Calculated properties

We ran BLYP on Ag7AsS6 in P213 (remark: it relaxed far from the starting structure) and found that its length of lattice vector a is 11.790 Å. In experiments on Ag7AsS6 (P213), a = 10.475 Å (diffraction).
When alpha-cadmium arsenide in #142 is calculated with PBE+D3, the length of lattice vector a is 12.659 Å and the lattice parameter c is 25.526 Å. Measurements on it find a = 12.67, c = 25.48 Å (α, body-centered tetragonal, single crystal, X-ray Weissenberg photographs).
When sodium trihydrogen selenite (NaH3Se2O6) in #14 is calculated with DFT (PBE), the length of lattice vector a is 5.894 Å, the length of lattice vector b is 5.148 Å, the lattice parameter c is 11.733 Å and the beta is 117.66 deg.
We ran r²SCAN+U on α-manganese sulfate and found that its length of lattice vector a is 5.285 Å, its length of lattice vector b is 8.078 Å and its lattice parameter c is 6.826 Å. In the lab, it shows a = 5.267, b = 8.046, c = 6.848 Å (diffraction, on the paper's own axes).
When B2 IrAl in #221 is calculated with BLYP, the length of lattice vector a is 3.051 Å. In the lab, it shows a = 2.987 Å (B2, Ir-rich, nominal 49 at.% Al, powder metallurgy alloy, XRD).
When hexagonal yttrium orthoaluminate in #194 is calculated with revPBE+D3, the length of lattice vector a is 3.448 Å and the lattice parameter c is 11.448 Å. Experimentally, it has a = 3.678, c = 10.52 Å (hexagonal).
We ran DFT (PBEsol) on parawollastonite-type cadmium metasilicate and found that its length of lattice vector a is 6.975 Å, its length of lattice vector b is 7.282 Å, its lattice parameter c is 15.059 Å and its beta is 95.02 deg. Experimentally, CdSiO3 (P21/c) has a = 6.946, b = 7.256, c = 15.07 Å (on the paper's own axes).
We ran r2SCAN meta-GGA on σ-Ta2Al and found that its length of lattice vector a is 9.905 Å and its lattice parameter c is 5.196 Å. When it is measured, a = 9.828, c = 5.232 Å (Nb2Al type).